Computed values

Cu2ZnGeTe4 (Ama2) | HSE06 (remark: doubtful: it includes the strain energy of another functional's geometry) | configurational energy (I-4 ordering taken as zero): 83.03 meV atom⁻¹
Fe₅Pt₄Ni (No. 123) | OFR2 | magnetic moment: 1.7 μB per atom
GdCuOSe (No. 129) | WC | computed VBM–CBM gap: 1.1 eV
Ca₄TeSF₄ (No. 65), under uniaxial strain of +2.4% in the [010] direction | PBEsol | computed smallest direct gap: 2.624 eV
ZrTi2SnS8 (C2/m), +1.5% shear strain between [010] and [001] | GFN1-xTB (tight binding) | DOS near EF (about ±0.4 eV): 0.497 states/eV per atom | E(ε) − E(0): 0.210 meV atom⁻¹ | tangential stress: 0.205 GPa
NbRu₂Al (No. 123), -0.5% (100) biaxial strain | MACE-MPA-0 (machine-learned potential) | V/N: 15 Å^3/atom; vs experiment: unstrained NbRu2Al (Fm-3m): volume = 14.43 Å³/atom (diffraction)
Hf₃FeRh₂ (No. 123) | AM05 (remark: doubtful: it includes the strain energy of another functional's geometry) | formation energy: -0.7 eV atom⁻¹
CsInSe₃ (No. 9) | LDA | computed smallest direct gap: 1.512 eV